Calculated properties

According to DFT (LDA), HfO2 (No. 31) has a V/N of 11 Å³ per atom. Measurements on HfO2 (P21/c) find a volume of 11.53 Å³/atom (diffraction). At the hybrid DFT (HSE06) level, NbSi2 (No. 63) (-1.2% biaxial strain in the (001) plane) shows a density of electronic states g(E) within roughly 0.2 eV on either side of the Fermi level of 0.311 states/eV per atom, a strain-induced change in total energy of 4.005 meV/atom and a mean in-plane stress (negative in compression) of -3.851 GPa. According to DFT (r2SCAN), LuMoN3 (No. 40) has a formation energy per atom of -1.1 eV/atom. At the PET-MAD-S 1.6 (machine-learned potential) level, Sr2PtO4 (Imma) shows a V/N of 16 Å³ per atom. According to DFT (r2SCAN), BaCoIrO6 (No. 149) has a V/N of 14 Å³ per atom. At the MACE-MPA-0 (machine-learned potential) level, Be2Mg3Se5 (R3m) shows a frequency of the lowest Γ-point optical mode (negative values denote imaginary frequencies) of 32.86 cm⁻¹. At the DFT (PBEsol) level, BaSrCuGe (No. 160) shows a compression modulus of 18 GPa. According to MS-PBEl, In2Se5 (No. 87) has a formation energy per atom of -0.3 eV/atom. According to DFT (PBEsol), B6N5Sb (Pmm2) has a density of electronic states g(E) within roughly 0.4 eV on either side of the Fermi level of 0.108 states/eV per atom. According to DFT (PBEsol), Ti2VMoN2 (No. 44) (-1% uniaxial strain along [001]) has a V/N of 12 Å³ per atom. According to DFT (r2SCAN), Ba2SrCu3O6 (No. 12) (+2.4% biaxial strain in the (100) plane, other dimensions held) has an average nearest-neighbor distance of 2.184 Å, a smallest first-neighbour distance of oxygen of 2.008 Å and a distance from oxygen to the furthest atom in its first coordination sphere of 2.019 Å. At the DFT (r2SCAN) level, Al4GaPAs4 (R3m) shows a vt (polycrystal) of 3.525 km s⁻¹ and a ΘD (elastic) of 413.5 K.